YAuO2 (yttrium gold oxide) (R-3m) by HSE06 => volume 16 Å³ per atom
BaIrIn2 intermetallic (Cmcm) by r2SCAN+rVV10 => volume 26 Å³ per atom [experimental value: volume 25.71 Å³/atom (diffraction)]
NaGaBr3 (sodium gallium bromide) (R-3) by r2SCAN => volume 31 Å³ per atom
La3Al (Pm-3m) by PBEsol => volume 29 Å³ per atom